Calculated properties

Compound  Space group  System  Functional  Remark  Result  expt.
UPS  Imma, #74  -  r2SCAN meta-GGA  -  heat of formation -1.5 eV atom⁻¹  -
Rb2LuF5  Cmcm, #63  ISPIN = 1  DFT (PBE)  -  heat of formation -3.4 eV atom⁻¹  -
MnWO4  I4_1/a, #88  -  r2SCAN+U  -  maximum local moment m_max 4.41 μ_B; net magnetization 0.00 T; energy gain of the FM state over the most stable alternative spin configuration -2.2 meV per magnetic atom  MnWO4 (wolframite, monoclinic P2/c): ordered moment = 4.5 μB (for Mn, 9 K, neutron diffraction)
Nd2BeSb4  P-4m2, #115  -  r2SCAN+rVV10  4f moments left out  total magnetic moment per atom 0.0 μB/atom  -
YPd3S4  Pm-3n  no spin  r2SCAN meta-GGA  -  crystal density 6.00 g/cm3; E_coh 4.58 eV atom⁻¹; DOS(E_F) 0.42 per eV per atom  -
Cu3O4  P4/m, #83  -  r2SCAN meta-GGA  -  maximum local moment m_max 0.44 μ_B; net magnetization 0.00 T; energy gain of the FM state over the most stable alternative spin configuration -33 meV per magnetic atom  -
Cs2HgSnSe4  I-42m, #121  -  r2SCAN+rVV10  -  crystal density 5.68 g/cm3; ΔE vs. competing phases -1 meV per atom; E_coh 2.97 eV atom⁻¹  -
BaTa2Se4  Cmm2, #35  -  r2SCAN+rVV10  -  G 36 GPa; Young's modulus of elasticity 92 GPa  -
(C4H8O2)(Br2)2  P-1, #2  -  r2SCAN+D4  -  total magnetic moment per atom 0.0 μB/atom  -
MoSeS  R-3m, #166  -  r2SCAN+D4  -  crystal density 5.89 g/cm3; ΔE vs. competing phases 11 meV per atom  -
WI2Cl2  Cmmm, #65  -  r2SCAN meta-GGA  -  total magnetic moment per atom 0.4 μB/atom  -
Ge2SeS  R3m, #160  -  r2SCAN+rVV10  -  average volume per atom 22 Å3/atom  -
Nb2NiBe3  P63/mmc  -  r2SCAN meta-GGA  -  calculated VBM–CBM gap 0.0 eV  -
Ag5Fe3Al2S10  C2, #5  -  r2SCAN meta-GGA  -  average volume per atom 21 Å3/atom  -
HfIrPt  P6_3/mmc, #194  -  DFT (PBE)  -  crystal density 18.52 g/cm3; E_coh 7.28 eV atom⁻¹; DOS(E_F) 0.65 per eV per atom  -
Na2Rh3PtB4  C222, #21  -  r2SCAN meta-GGA  -  average volume per atom 14 Å3/atom  -
pašavaite (Pd3Pb2Te2)  -  -  r2SCAN+rVV10  -  heat of formation -0.4 eV atom⁻¹  -
NbW2Ni3B3  Amm2, #38  -  DFT (PBE)  -  total magnetic moment per atom 0.0 μB/atom  -
LaCrN2  P4/nmm, #129  -  DFT (PBE)  -  maximum local moment m_max 1.89 μ_B; net magnetization 0.00 T; magnitude of the spin polarization at the Fermi level 0.0 %; energy gain of the FM state over the most stable alternative spin configuration -41 meV per magnetic atom  -
LiCaAlF6  P-31c  -  PBE0  -  heat of formation -3.8 eV atom⁻¹  -
KPbF3  R3c  compare: mixture  DFT-LDA  -  LDA equilibrium volume 17.87 Å3/atom; E_f (LDA) -2.651 eV atom⁻¹  -
CaRh5As3  Cmcm, #63  -  r2SCAN+rVV10  -  calculated VBM–CBM gap 0.0 eV  -
VO  Amm2  -  r2SCAN meta-GGA  -  total magnetic moment per atom 0.0 μB/atom  -
NaSbS2  Cc, #9  -  rev-vdW-DF2  -  crystal density 3.56 g/cm3; ΔE vs. competing phases 23 meV per atom  NaSbS2 (β, NaCl type, high-temperature modification, Fm-3m): density = 3.6 g/cm³ (X-ray density)